When GaN (F-43m) is measured, the highest zone-centre phonon is 552 cm⁻¹.
Q: What does WC give for rock-salt gallium nitride in Fm-3m (remark: without LO-TO splitting)?
A: The maximum zone-center phonon frequency (no LO-TO splitting) is 247 1/cm.

Task: estimate the DFT (PBE) result for Na2ZnSnO4 in C2221 (on the lattice of Na2ZnGeO4).
Answer: computed bandgap energy 1.93 eV

Measurements on Fe0.5Ni0.5 (alloy, Fm-3m) find a saturation moment per atom of 1.69 μB (experimental value quoted from Swartzendruber et al.).
Task: estimate the DFT (PBE) result for tetrataenite (NiFe).
Answer: magnetization M 1.62 μB/atom

When unstrained SiO2 (quartz, P3121) is measured, the static permittivity is 4.5 (approximate).
Q: What does DFT (PBE) give for low quartz (silica) (+2% (0001) biaxial strain)?
A: The static relative permittivity is 4.5.